Calculations on SrPbBi2 (P4/mmm) with PET-OMAD-S (machine-learned potential) yield an atomic volume of 30.8 A^3/atom.

Calculations on MgPdGa (I4mm) with DFT-PBEsol yield an atomic volume of 15.7 A^3/atom.

With DFT-PBEsol, we obtain for AgCd2GaS4 (Pmn21) ((001) biaxial strain, ε = -3%) an atomic volume of 22.1 A^3/atom. In experiments on unstrained AgCd2GaS4 (Pmn21), the volume is 23.30 Å³/atom (293 K, diffraction).

Calculations on Mo3GaC2 (P63/mmc) with DFT-r2SCAN yield an atomic volume of 12.4 A^3/atom.

Calculations on lead metatantalate (P-31m) with MACE-MPA-0 (machine-learned potential) yield an atomic volume of 15.0 A^3/atom.

Calculations on YAu4Ag2 (I4/mmm) ((001) biaxial strain, ε = -2%) with DFT-PBEsol yield an atomic volume of 18.3 A^3/atom.

Calculations on CdSn5Te6 (C2/m) (+1% biaxial strain in the (001) plane) with BEEF-vdW yield an atomic volume of 33.7 A^3/atom.

Calculations on C14H4S12 (P-1) ((010) biaxial strain, ε = +1.2%) with PET-OMat-S+D3(BJ) (machine-learned potential) yield an atomic volume of 15.1 A^3/atom. Experiment gives unstrained C14H4S12 (P-1) a volume of 15.67 Å³/atom (292 K, diffraction).

Calculations on TaW2Ga (Ama2) with DFT-r2SCAN yield an atomic volume of 15.9 A^3/atom.

Calculations on δ-titanium hydride (-1% uniaxial strain parallel to [110]) with DFT-PBEsol yield an atomic volume of 7.0 A^3/atom. Experiment gives unstrained TiH2 (Fm-3m) a volume of 7.25 Å³/atom (diffraction).

With DFT-r2SCAN, we obtain for CsCl-type barium sulfide an atomic volume of 28.2 A^3/atom. In the lab, BaS (Fm-3m) shows a volume of 32.58 Å³/atom (diffraction).

Calculations on TiSnPtSe6 (R3) (1 GPa) with r2SCAN+D3(BJ) yield an atomic volume of 23.0 A^3/atom.